r²SCAN+D3(BJ) gives C28H20N2O2S2 in P21/c, No. 14 (at 1.5 GPa) a theoretical minimum vertical band gap of 1.387 eV.
r2SCAN predicts that Zr3GeP in Cmcm has a volume of 20.1 Å³ per atom.
HSE06+D3 predicts that C8H4N2Se2 in P21/c (at 0.5 GPa) has a theoretical minimum vertical band gap of 3.679 eV.
PET-OMAD-S (machine-learned potential) predicts that Al5N3PBi in R3m, No. 160 has a volume of 15.2 Å³ per atom.
PET-OMAD-S (machine-learned potential) predicts that ScAuGa in Imm2 has a lowest optical phonon frequency at Γ (imaginary shown as negative) of 44.90 cm⁻¹.
r2SCAN predicts that Hf3Zr2In3 in Immm, No. 71 has a DOS within ~0.2 eV of EF of 0.709 states/eV per atom, a Voigt–Reuss–Hill shear modulus of 48.26 GPa, a Young's modulus (Voigt–Reuss–Hill average) of 125.8 GPa, a Poisson's ratio (Hill) of 0.303, a longitudinal sound speed in the polycrystalline material of 4.115 km s⁻¹ and a transverse sound velocity vt of the polycrystalline aggregate of 2.189 km s⁻¹.
mBEEF predicts that ordered Mo0.5W0.5IrCo2 in Amm2, No. 38 has a theoretical band gap of 0.00 eV.
PBEsol predicts that reidite (ZrSiO4) (at 4 GPa) has an onset of the high-absorption region (α ≥ 10/μm) of 4.504 eV, a R at 589 nm of 14.20 %, an index of refraction at 589 nm of 2.209, an extinction coefficient κ (λ = 589 nm) of 0.000, an index of refraction at 193 nm of 2.718 and an extinction coefficient κ (λ = 193 nm) of 0.614. In the lab, ZrSiO4 (zircon, I41/amd) at ambient pressure shows a refractive index of 1.95 (average value).
r²SCAN+rVV10 gives Zr4S6SeTe in P3m1 a formation energy from the elements of -1.72 eV per atom.
r²SCANh predicts that Li2LaSbTe3S in Pm has a theoretical minimum vertical band gap of 2.041 eV.
PBEsol predicts that Ti3Ni5 in Cmmm, No. 65 has a DOS within ~0.2 eV of EF of 1.011 states/eV per atom.
PBEsol gives LaMnGe in Pmmn, No. 59 (spins 90° spiral) a theoretical band gap of 0.00 eV.
LDA predicts that NaCu2VS4 in P-42m, No. 111 (on the lattice of NaCu2VSe4) (remark: doubtful) has a harmonic mean of the directional hole effective masses of 0.848 m0.
r2SCAN predicts that MnCdGe2As4 in I-4, No. 82 has a density ρ of 5.189 g cm⁻³, a mean distance to the closest neighbouring atom of 2.481 Å, an a-axis length of 5.912 Å, a length of lattice vector c of 11.21 Å and a Mn-site bond length averaged over the 4 nearest neighbours of 2.542 Å.
MS-B86bl predicts that HfV2CrN4 in Cmmm, No. 65 (on the lattice of TiV2CrN4) has a DOS within ~0.2 eV of EF of 0.648 states/eV per atom, a spin polarization near the Fermi level of 51.94 % and a maximum local spin moment of 2.410 μ_B.
HSE06+BSE gives Na2AuGaF6 in C2/m, No. 12 (+1% biaxial strain in the (100) plane, other dimensions held) a ground-state direct-exciton binding energy of 3.184 eV.
PBEsol gives MgCd2Te3 in Cm, No. 8 (Imm2 order) a ΔE relative to the Cc configuration of -0.029 meV per atom.
evGW@r²SCAN gives KTlO in C2/m (+1.6% uniaxial strain along [100], other dimensions held) a theoretical minimum vertical band gap of 3.088 eV.
rev-vdW-DF2 predicts that TiSe2 in Pnma, No. 62 has a volume of 22.1 Å³ per atom. In the lab, TiSe2 (P-3m1) shows a volume of 21.80 Å³/atom (diffraction).
PET-OMat-S (machine-learned potential) predicts that Co3Ni2Cu2 in R3m, No. 160 has a formation energy from the elements of 0.04 eV per atom.
HSE12s gives HfPtS3Te in P3m1 a theoretical minimum vertical band gap of 1.561 eV and a median energy of optical transitions of 3.674 eV.
HISS gives TiNbC in P-3m1 (P-3m1 order with 25% unlike pairs) (remark: doubtful: it includes the strain energy of another functional's geometry) a relative energy taking the P-3m1 atomic ordering with 12% unlike-species pairs as zero of 23.15 meV per atom.
PBEsol gives Pd4PtNi5 in C2/m, No. 12 (on the lattice of Fe4PtNi5) a mean distance to the closest neighbouring atom of 2.444 Å and a Pd-site bond length averaged over the 12 nearest neighbours of 2.524 Å.
MS-PBEl predicts that L10 PtMn has a maximum local spin moment of 3.798 μ_B. In experiments on it, the ordered moment is 4.3 μB (tetragonal, for Mn, 290 K).
r2SCAN predicts that Hf3GeO in Cmcm, No. 63 (-1.2% uniaxial strain along [100]) has an a-axis length of 3.425 Å, a unit cell dimension b of 11.04 Å, a length of lattice vector c of 8.432 Å, a density ρ of 13.01 g cm⁻³, a mean distance to the closest neighbouring atom of 2.354 Å and a shortest Ge nearest-neighbour distance of 2.687 Å.
SCAN+rVV10 predicts that FePd2Ni in P2/m, No. 10 has a theoretical band gap of 0.00 eV.
PBEsol gives FeAlGe in I4mm, No. 107 a DOS within ~0.2 eV of EF of 0.279 states/eV per atom, an average electron speed at the Fermi level of 4.193 10⁵ m/s, a spin polarization near the Fermi level of 54.09 %, a Voigt–Reuss–Hill shear modulus of 83.97 GPa, a Young's modulus (Voigt–Reuss–Hill average) of 212.9 GPa and a maximum local spin moment of 1.126 μ_B.
r2SCAN predicts that TiV4Mo in Cmmm, No. 65 has an elastic-constant Debye temperature TD of 395.3 K.
HSE06 gives Ga7P2As4Sb in R3m, No. 160 a theoretical band gap of 0.51 eV.
HSE06 predicts that GdCoGe3 in I4mm, No. 107 (on the lattice of LaCoGe3) has a net spin moment of 1.38 μ_B/atom.
PBEsol predicts that Nb5Ir7 in Pmm2, No. 25 (-1.2% uniaxial strain along [010]) has a volume of 15.2 Å³ per atom.
HSE03 gives LiCu3ZrTe4 in P-43m (+3.6% shear strain between [001] and [110]) an onset of the high-absorption region (α ≥ 10/μm) of 2.653 eV, a R at 589 nm of 27.77 %, an index of refraction at 589 nm of 3.228, an extinction coefficient κ (λ = 589 nm) of 0.000, an index of refraction at 193 nm of 1.879 and an extinction coefficient κ (λ = 193 nm) of 1.361.